wurtzite indium(III) nitride, biaxial ε_∥ = +1.5%, (0001) plane
functional: DFT-PBEsol
remark: without LO-TO splitting
highest zone-center phonon frequency: 547 cm⁻¹
measured: InN (F-43m): highest zone-centre phonon 457 cm⁻¹ (film, Raman scattering)

ScIr (Pm-3m), on the lattice of LuIr
functional: HSEsol
calculated band gap: 0.00 eV

BiSb3Se2Te4, sheet
functional: DFT-PBE
ionization potential: 4.97 eV

Pt2Te2SeS (Pm)
functional: PET-MAD-S 1.6 (machine-learned potential)
remark: without LO-TO splitting
highest zone-center phonon frequency: 276 cm⁻¹

Mn2CoPt (P4/mmm, No. 123)
functional: TPSS
formation energy: -0.21 eV per atom

W2SSe3, 2D sheet, uniaxial ΔL/L_0 = -0.8% along the in-plane direction orthogonal to a shortest lattice vector
functional: HSE06@PBE
calculated band gap: 2.10 eV

γ-silicon nitride
functional: revPBE
remark: doubtful: it includes the strain energy of another functional's geometry
energy relative to the P31c structure: 155.3 meV/atom

Cu2SnO4 (Fd-3m, No. 227)
functional: DFT-HSE06
calculated band gap: 0.00 eV

Zn4GeSiO8 (I-4)
functional: DFT (LDA)
calculated band gap: 2.59 eV

Cd2Zn3SeTe4 (R3m, No. 160), uniaxial [1-100] strain of -0.8%
functional: DFT-PBEsol
calculated smallest direct gap: 0.481 eV

Pb3Sn2O7 (Cmcm, No. 63)
functional: DFT-PBEsol
volume: 14.5 Å³ per atom

Y4Pd4AlBi (P4/m, No. 83), +3% uniaxial deformation along [100], cell otherwise fixed
functional: DFT-PBE
density of states within about 0.2 eV of the Fermi level: 0.593 states/eV per atom
uniaxial stress, positive in tension: 3.329 GPa

tin (Pm-3m, No. 221)
functional: revPBE
density of states within about 0.2 eV of the Fermi level: 0.541 states/eV per atom
mean Fermi velocity: 13.63 10⁵ m/s

Y2Al5BN8 (P3m1, No. 156)
functional: DFT-PBE
density: 3.825 g/cm³
mean distance to the nearest neighbour: 1.882 Å
lattice constant a: 3.235 Å
lattice constant c: 20.86 Å
mean distance from the Y site to its 4 nearest neighbours: 2.177 Å

LuScTa2O8 (P2, No. 3)
functional: DFT-PBEsol
shortest distance from Sc to its first shell of neighbours: 2.095 Å
longest distance from Sc to its first shell of neighbours: 2.185 Å

rock-salt scandium mononitride, biaxial ε_∥ = -1.5%, (001) plane
functional: TPSS
energy relative to the unstrained cell: 8.751 meV/atom
mean in-plane stress, positive in tension: -7.728 GPa